compound  symmetry  functional  volume [Å³ per atom]  measured
Y4Ga12Ge  Im-3m  r2SCAN  19.4  -
Ba3Sr7Ca2  P2/m  r2SCAN  57.7  -
TiNb11  Cmmm  r2SCAN  17.9  -
Ag3PO4  Pmn21  r2SCAN  13.8  Ag3PO4 (P-43n): volume = 13.68 Å³/atom (diffraction)